Hf2Cr3Mn [R-3m], under uniaxial strain of +3.6% in the [11-20] direction / r2SCAN meta-GGA / minimum optical phonon frequency ω_min at the Γ point (imaginary modes negative) 152.2 cm^-1
TiRu2In [Fm-3m] / PET-OMat-S (machine-learned potential) / average volume per atom 15.7 Å³/atom
CdI2-type TiTe2, +1.5% [1-100] uniaxial strain, lateral dimensions fixed / r2SCAN+D3(BJ) / mean nearest-neighbor separation 2.764 Å / shortest Te–neighbor distance in the first coordination shell 2.764 Å / maximum distance from Te to its first-shell neighbors 2.775 Å
AuIn4AlTe8 [P-42m], in the unit cell of AgIn4AlTe8 / HSE06 hybrid DFT / calculated smallest valence-to-conduction band gap at the same k-point 1.042 eV
Sr2Zn3CdO6 [C2], on the lattice of Ba2Zn3CdO6 / evGW0@r2SCAN / calculated band-gap energy 2.39 eV
YAgSeS [P3m1], (0001)-plane biaxial strain: +0.5% / MS-B86bl / energy relative to the unstrained structure 0.317 meV atom⁻¹ / average in-plane normal stress (+ tensile, − compressive) 0.494 GPa
HfTiZn2 [P4mm], in the unit cell of HfTiAg2 / PET-MAD-S 1.6 (machine-learned potential) (remark: without LO-TO splitting) / highest-frequency Γ mode without LO–TO splitting 220 cm^-1
MgIn2SnO6 [R3], -0.5% uniaxial strain along [1-100] / HSE06 hybrid DFT / calculated band-gap energy 3.47 eV
3R-WS2 [R3m], +4.5% shear strain between [1-100] and [11-20] / r2SCAN+D3(BJ) (remark: without LO-TO splitting) / highest-frequency Γ mode without LO–TO splitting 439 cm^-1; vs expt.: unstrained WS2 (P63/mmc): highest zone-centre phonon = 438.3 cm⁻¹ (powder, 300 K, infrared reflectance)
thortveitite-type In2Si2O7, +2% [001] uniaxial strain, lateral dimensions fixed / r2SCAN meta-GGA / energy relative to the unstrained structure 3.593 meV atom⁻¹ / uniaxial stress σ (positive in tension) 4.762 GPa
CuAl3 [P21/m], in the unit cell of AgAl3 / r2SCAN meta-GGA / density of states within about 0.2 eV of the Fermi energy 0.338 states/eV per atom
CuGePSe [R3m] / r2SCAN meta-GGA / density of states within about 0.2 eV of the Fermi energy 0.130 states/eV per atom